Calculated properties

- Gd$_{2}$CuO$_{4}$ (gadolinium copper oxide) in #139: DFT-HSE06 calculated lowest direct bandgap 3.06 eV
- B$_{6}$P (boron subphosphide) in #166: DFT-r2SCAN ΔE$_{f}$ -0.33 eV atom⁻¹ [measured: formation enthalpy = -129.7 kJ/mol (298 K, from white phosphorus; uncertainty up to 25 kcal/mol; assumed Debye temperature used, vapour equilibrium)]
- o-terbium manganite: r2SCAN0 (remark: 4f moments left out) spin contribution to the Mn magnetic moment 3.32 μ_B [measured: ordered moment = 3.9 μB (single crystal, for Mn, 15 K, neutron diffraction)]
- VCo$_{3}$ in #194: DFT-PBE ΔE$_{f}$ -0.18 eV atom⁻¹
- Rb$_{3}$Nb$_{2}$AsSe$_{11}$ in #9, geometry optimized at the r²SCAN+rVV10 level: G₀W₀@r2SCAN, plus r2SCAN's shift by spin-orbit coupling calculated lowest direct bandgap 2.33 eV
- chalcopyrite copper aluminium disulphide in #122: HSEsol rigidity modulus μ of the isotropic aggregate 37.2 GPa, isotropic Young's modulus 98.0 GPa, aggregate Poisson's ratio 0.317, second-order elastic constant C$_{11}$ 119 GPa, second-order elastic constant C$_{12}$ 71.4 GPa, second-order elastic constant C$_{13}$ 75.2 GPa
- MnP-type nickel monosilicide in #62: rVV10 second-order elastic constant C$_{33}$ 222 GPa, second-order elastic constant C$_{44}$ 98.6 GPa, second-order elastic constant C$_{66}$ 118 GPa
- NH4Cl in P-43m: r2SCAN+rVV10 second-order elastic constant C$_{33}$ 50.0 GPa, second-order elastic constant C$_{44}$ 15.8 GPa, second-order elastic constant C$_{66}$ 15.8 GPa
- calcite-type gallium orthoborate: revPBE+D3 calculated lowest direct bandgap 3.99 eV
- Tl$_{2}$CdSnSe$_{4}$ in #121: LAK volume 31.3 A^3/atom
- Ca$_{2}$MgSi$_{2}$O$_{7}$ (dicalcium magnesium disilicate) in #113: vdW-DF2 volume 13.4 A^3/atom [measured: volume = 12.81 Å³/atom (diffraction)]
- YAu$_{3}$ in #59: DFT-r2SCAN ΔE$_{f}$ -0.76 eV atom⁻¹
- alpha-V2O5 in Pmmn: vdW-DF2 ΔE$_{f}$ -2.58 eV atom⁻¹ [measured: formation enthalpy = -1550 kJ/mol (298 K, Kubaschewski thermochemical tables)]
- β-dibarium titanate: revPBE volume 18.8 A^3/atom [measured: volume = 17.61 Å³/atom (diffraction)]
- cubic barium difluoride: DFT-r2SCAN ε(0) 7.7 [measured: static permittivity = 7.32]
- dinickel orthosilicate spinel: r2SCAN+U volume 9.3 A^3/atom [measured: volume = 9.30 Å³/atom (293 K, diffraction)]